Rb2AlGaSiGe [Cm]; evGW@r2SCAN; computed band gap 0.40 eV
Au₃PdTa₂ [P4mm, No. 99]; optB88-vdW; volume 17.2 Å3/atom
SiC [P6̄m2, No. 187], ε_[112̄0] = +1%, uniaxial; rev-vdW-DF2 (remark: doubtful: two programs disagree under rev-vdW-DF2); κl,avg (300 K) 88.53 W/m·K; phonon thermal conductivity κph in the plane normal to c at 300 K 130.4 W/m·K; lattice contribution to the c-axis thermal conductivity at 300 K 4.820 W/m·K; κl,avg (300 K, no isotope scattering) 90.67 W/m·K; vs experimental value: unstrained SiC (4H, P63mc): thermal conductivity = 345 W/(m K) (single crystal, along c, 300 K, semi-insulating); unstrained SiC (6H, P63mc): thermal conductivity = 4.9 W/(cm K) (298 K), thermal conductivity = 490 W/(m K) (single crystal, in the basal plane, 300 K, high purity)
K₂CsSb [Fm3̄m, No. 225], -1% (001) biaxial strain; PET-OMat-S+D3(BJ) (machine-learned potential); strain energy 0.625 meV atom⁻¹; mean in-plane stress (negative in compression) -0.254 GPa
HfZr2TiN2 [Pm]; SevenNet-l3i5 (machine-learned potential); volume 15.2 Å3/atom
RhMn₂B₂ [Cmmm, No. 65]; LDA; D(E) averaged from about 0.2 eV below to about 0.2 eV above EF 0.876 states/eV per atom; spin polarisation in the vicinity of the Fermi level 3.09 %; maximum atom-resolved spin moment 2.237 Bohr magnetons
LiRbBr₂ [Immm, No. 71]; r2SCAN; lowest optical-branch frequency at the BZ center (negative for an imaginary mode) 26.74 cm⁻¹; average ε∞ 2.603; direction-averaged n(0) 1.613
AcLi₂BSe₃S [Cm, No. 8]; HSE06; E_f -1.35 eV atom⁻¹
CuInSb₂ [Cmmm, No. 65]; PET-OMAD-S (machine-learned potential); lowest optical-branch frequency at the BZ center (negative for an imaginary mode) 45.72 cm⁻¹
V [Pm-3n]; N12-SX; computed band gap 0.00 eV; vs experimental value: V (Im-3m): band gap = 0 eV (a metal, no gap)
Ag₂CuC₃N₃S₃ [Cm, No. 8], +1.2% (001) biaxial strain; r2SCAN; lattice parameter along the a axis 7.173 Å; b 12.40 Å; unit-cell edge length c 6.048 Å; crystal density 3.002 g/cm³; average distance from each atom to its closest neighbor 1.521 Å; shortest S–X distance (X in the first shell) 1.658 Å
NaH2I [Pmmn]; r2SCAN; crystal density 2.384 g/cm³; average distance from each atom to its closest neighbor 1.957 Å; lattice parameter along the a axis 4.467 Å; b 4.487 Å
TaMoN2 [Pmma]; PBEsol; Debye temperature (elastic) 615.1 K
Cu₆Sc₃InMg₂ [Immm, No. 71]; PET-OMat-S (machine-learned potential); polycrystalline shear modulus in the Voigt-Reuss-Hill approximation 37.36 GPa; VRH-averaged elastic modulus E 97.49 GPa; highest phonon frequency at q = 0 for the cell used in the calculation 275.1 cm⁻¹; E_mix (ref. MgScCu₂ and InScCu₂, both Fm3̄m) -2.342 meV atom⁻¹; Hill-averaged Poisson ratio 0.304; longitudinal sound velocity vl (polycrystalline) 4.808 km s⁻¹
CuF₃ [R3̄c, No. 167], +1.2% (101̄0) biaxial strain; PBEsol; volume 12.2 Å3/atom
AgSbSn [I4mm]; LDA; E_f 0.11 eV atom⁻¹
ZnCd₃O₄ [P4̄3m, No. 215]; PBEsol; lowest optical-branch frequency at the BZ center (negative for an imaginary mode) 72.79 cm⁻¹; κl,avg (300 K) 10.16 W/m·K; κl,avg (300 K, no isotope scattering) 10.51 W/m·K
ZrSeTe [C2/m]; r2SCAN+rVV10; crystal density 5.771 g/cm³; average distance from each atom to its closest neighbor 2.756 Å; lattice parameter along the a axis 14.51 Å; b 3.894 Å; unit-cell edge length c 6.733 Å; β angle of the conventional unit cell 115.7 °
AuPd₂Zr [I4/mmm, No. 139]; EAM (force field); volume 17.8 Å3/atom
GaZr₆Si [Pm3̄, No. 200]; SG4; D(E) averaged from about 0.2 eV below to about 0.2 eV above EF 1.234 states/eV per atom
Si₃As₄ [P6₃/m, No. 176]; r2SCAN; crystal density 3.677 g/cm³; average distance from each atom to its closest neighbor 2.367 Å; lattice parameter along the a axis 10.18 Å; unit-cell edge length c 3.865 Å; average distance from the As site to its 3 nearest neighbors 2.378 Å
Lu₃MgO [Pm3̄m, No. 221], +3% (111) biaxial strain; PET-OMAD-S (machine-learned potential); strain energy 17.08 meV atom⁻¹; mean in-plane stress (negative in compression) 4.283 GPa
GaSbSe₄ [P4̄2c, No. 112], in the GaPSe₄ lattice; PET-OMat-S+D3(BJ) (machine-learned potential) (remark: doubtful: it relaxed to a cell whose proportions differ from the given one's by over 8%); lowest optical-branch frequency at the BZ center (negative for an imaginary mode) 28.87 cm⁻¹
ScLiCs₂Cl₆ [P3̄m1, No. 164]; PBEsol; lowest optical-branch frequency at the BZ center (negative for an imaginary mode) 34.08 cm⁻¹; average ε∞ 3.044; direction-averaged n(0) 1.745; birefringence (ne − no) 0.025